1. GaRh2Zn (space group P4/mmm): HSE V/N 13.4 Å³/atom
2. hcp Cd (space group P63/mmc): GGA-PBEsol V/N 21.0 Å³/atom [experimental value: volume = 21.59 Å³/atom (diffraction)]
3. Cu2Ti3W (space group P4/mmm): GGA-PBEsol V/N 14.6 Å³/atom
4. AlIn3N2PAs (space group P1): DFT-LDA V/N 18.5 Å³/atom
5. CsTlBa2Br6 (space group R3): GGA-PBEsol V/N 43.4 Å³/atom
6. ordered CdAl0.5In1.5O4 (space group R-3m): GGA-PBEsol V/N 13.0 Å³/atom
7. NiRuSi2Sr (space group F222): vdW-DF3-opt2 V/N 17.2 Å³/atom
8. CuGa3Sb2Te2 (space group P-4m2): rev-vdW-DF2 V/N 29.4 Å³/atom
9. CaO6Sc2Zr (space group R3), at 7.5 GPa: PET-MAD-S 1.6 (machine-learned potential) V/N 11.9 Å³/atom
10. Mo3Pt2Rh (space group P4/mmm): PET-OMat-S (machine-learned potential) V/N 15.2 Å³/atom
11. B-tantalum pentoxide, -1% biaxial strain in the (001) plane: r2SCAN+SOC V/N 11.8 Å³/atom [experimental value: unstrained Ta2O5 (Pmmm): volume = 12.73 Å³/atom (diffraction)]
12. K2Nb3O9Rb (space group P3m1): r²SCAN V/N 13.2 Å³/atom
13. ordered In0.25Ga0.75As (space group Pmm2): vdW-DF3-opt2 V/N 24.3 Å³/atom
14. La2Ag2SiAl (space group P3m1): r²SCAN V/N 24.7 Å³/atom
15. GeIn3 (space group I4/mmm): GGA-PBEsol V/N 23.6 Å³/atom
16. titanium diselenide (space group P42/mnm): SCAN V/N 22.7 Å³/atom [experimental value: TiSe2 (P-3m1): volume = 21.60 Å³/atom (diffraction)]